| formula | symmetry | case | experimental value | functional | remark | result |
|---|---|---|---|---|---|---|
| AlBSb2 | C2/m, No. 12 | - | - | rVV10 | - | density 4.805 g/cm³; mean distance to the nearest neighbour 2.232 Å; lattice constant a 13.73 Å; lattice constant b 4.004 Å; lattice constant c 7.170 Å; β of the conventional cell 99.45 ° |
| B20 CoSi | - | ε_[001] = +2%, uniaxial | unstrained CoSi (B20 cubic, P213): highest zone-centre phonon = 423.4 cm⁻¹ (single crystal, 40 K, inelastic neutron scattering) | DFT-PBE | without LO-TO splitting | highest zone-center phonon frequency 422 cm⁻¹ |
| MoSeTe | P-6m2, No. 187 | +2.25% (0001) biaxial strain | - | rev-vdW-DF2 | doubtful: the gap is so narrow that the bands may be inverted | mean electron effective mass 0.66 electron masses |
| ordered Ta0.5Nb0.5Co3 | P4/mmm, No. 123 | - | - | DFT-PBEsol | - | bulk modulus 268 GPa |
| GeHfO4 | Cmmm | - | - | GW (G0W0 from PBE) | - | theoretical smallest direct gap 3.062 eV |
| CdHgS2 | P3m1 | - | - | DFT-PBE | - | shear modulus (Hill average) 16.28 GPa; Young's modulus (Hill average) 44.23 GPa; elastic constant C11 75.79 GPa; elastic constant C12 44.29 GPa; elastic constant C13 35.95 GPa |
| FePtPdNi | Cmmm, No. 65 | - | - | EAM (force field) | - | lowest optical phonon at the zone centre (negative if imaginary) 58.30 cm⁻¹ |
| ordered Ga0.75Al0.25N | Pm, No. 6 | -1% (001) biaxial strain | - | SevenNet-l3i5 (machine-learned potential) | - | volume 11 Å³ per atom |
| RuAl3 | P42/mnm, No. 136 | in the unit cell of RuIn3 | - | DFT-PBEsol | - | theoretical band gap 0.3 eV |
| Mg2Ni | Fm-3m, No. 225 | - | Mg2Ni (P6222): formation enthalpy = -39.7 kJ/mol (by calorimetry) | vdW-DF-C09 | doubtful: it includes the strain energy of another functional's geometry | formation energy 0.2 eV per atom |
| stannite Cu2HgGeS4 | I-42m | +0.75% biaxial strain in the (001) plane | - | DFT (r2SCAN) | - | lowest optical phonon at the zone centre (negative if imaginary) 44.17 cm⁻¹ |
| HfSnS2Se2 | - | 2D sheet, uniaxial ΔL/L0 = +3% along the in-plane direction orthogonal to a shortest lattice vector | - | DFT-PBEsol | - | theoretical band gap 0.0 eV |